Calculated properties

At the SevenNet-0 (machine-learned potential) level, CCrNTi (space group R3m) (remark: not the ground state) shows a mean atomic volume of 9.1 Å^3/atom. According to SevenNet-0 (machine-learned potential), Lu2GaAlO6 (space group Cm) (remark: without LO-TO splitting) has a top zone-centre optical mode of 761 cm⁻¹. According to LDA, ordered Mo0.5W0.5O3 (space group P4mm) has a mean atomic volume of 13.4 Å^3/atom. At the vdW-DF-cx level, GaInPSb (space group Pmm2) (ε_biax = -1.2% in the (100) plane) shows a strain energy per atom of 2.892 meV/atom and a mean in-plane stress (negative in compression) of -1.421 GPa. According to PET-OMAD-S (machine-learned potential), TaMoN2 (space group P-6m2) has a lowest Γ-point phonon frequency excluding acoustic modes (imaginary reported as negative) of 154.5 cm⁻¹. At the PBEsol level, HfNbN2 (hafnium niobium nitride) (space group P4/mmm) shows a density of states N(E) averaged over approximately E_F ± 0.2 eV of 0.416 states/eV per atom and a mean magnitude of the group velocity on the Fermi surface of 8.845 10⁵ m/s. At the PBEsol level, AlAs2Ga2Sb (space group P3m1) shows a lowest Γ-point phonon frequency excluding acoustic modes (imaginary reported as negative) of 44.18 cm⁻¹. At the MACE-MPA-0 (machine-learned potential) level, GeMgO4Zn2 (space group Pm) shows an E_form of -1.68 eV per atom. At the PBE level, rock-salt GaP shows a mean atomic volume of 17.2 Å^3/atom. As measured, GaP (F-43m) has a volume of 20.24 Å³/atom (diffraction). At the MACE-MPA-0 (machine-learned potential) level, PbSnCl4 (space group R-3m) (-2.4% biaxial strain in the (11-20) plane) shows a strain energy per atom of 5.043 meV/atom and a mean in-plane stress (negative in compression) of -1.232 GPa. According to RPBE+D3, wurtzite AlN (space group P63mc) (remark: without LO-TO splitting) has a top zone-centre optical mode of 723 cm⁻¹. When AlN (F-43m) is measured, the highest zone-centre phonon is 646 cm⁻¹ (film, infrared spectroscopic ellipsometry). At the MACE-MPA-0 (machine-learned potential) level, antifluorite GeMg2 (at the lattice parameters of Mg2Si) shows a lowest Γ-point phonon frequency excluding acoustic modes (imaginary reported as negative) of 217.1 cm⁻¹.